Simulation summary

formula, space group, system, method, remark, result, measured
NdZnAsO (100), "P4/nmm, no. 129", 4.0-Å-thick slab, DFT (r2SCAN), doubtful: it includes the strain energy of another functional's geometry, surface energy 0.6 J/m2, -
ordered Ta₀.₅Nb₀.₅As₀.₇₅P₁.₂₅, "P1, no. 1", -, TM, doubtful: it includes the strain energy of another functional's geometry, formation energy -0.7 eV/atom, -
La2Se3, P21/m, "neutral Se vacancy (4-fold site), 30-atom cell, Se-rich", hybrid DFT (HSE06), doubtful: it includes the strain energy of another functional's geometry, formation energy 3.4 eV, -
Ti₃Te, "Pm-3n, no. 223", -, SG4, -, bulk modulus 130 GPa, -
full-Heusler HfNi2Sn, Fm-3m, -, DFT-PBEsol, -, volume 15 Å³/atom, volume = 15.19 Å³/atom (diffraction)
La8Al2Ge, C2/m, -, hybrid DFT (HSE06), -, density of states within about 0.4 eV of the Fermi level 0.793 states/eV per atom, -
gallium dibromide (GaBr₂), -, "(001) thin film, film thickness ~10 Å", rev-vdW-DF2, -, lattice constant a 7.444 Å; lattice constant b 9.819 Å; mean distance to the nearest neighbour 2.476 Å; height between the outermost atoms 9.131 Å, -
W2Cr2CN3, P-6m2, "Mo substituting for W, 12.5% Mo", DFT (r2SCAN), -, density of states within about 0.4 eV of the Fermi level 0.555 states/eV per atom, -